Computed values

Calculations on MgPdZn₂ (space group I4/mmm, tetragonal) with PET-MAD-S 1.6 (machine-learned potential) yield a volume per atom of 14.8 Å³/atom. With SevenNet-0 (machine-learned potential), we obtain for ordered RbTa₀.₇₅Nb₀.₂₅O₃ (space group Im3̄m, cubic) a volume per atom of 13.6 Å³/atom. Calculations on AuGeTe4 (space group C2/m) (-1.2% biaxial strain in the (010) plane) with rev-vdW-DF2 yield a volume per atom of 27.5 Å³/atom. Calculations on Al₆ScTi (space group Fm3̄m, cubic) with TM yield a volume per atom of 16.1 Å³/atom. Measurements on IrMo (Pmma) find a volume of 14.64 Å³/atom (diffraction). With GGA-PBEsol, we obtain for IrMo (space group Cmmm, orthorhombic) a volume per atom of 14.7 Å³/atom. Calculations on Cd2SnPbSb4 (space group I-4) with DFT-LDA yield a volume per atom of 34.2 Å³/atom. Calculations on SnCSi (space group Imm2) (-1.2% biaxial strain in the (001) plane) with r²SCAN+SOC yield a volume per atom of 16.9 Å³/atom. With r²SCAN, we obtain for Ga5PAs3Sb (space group R3m) (+0.75% uniaxial strain along [11-20]) a volume per atom of 23.5 Å³/atom.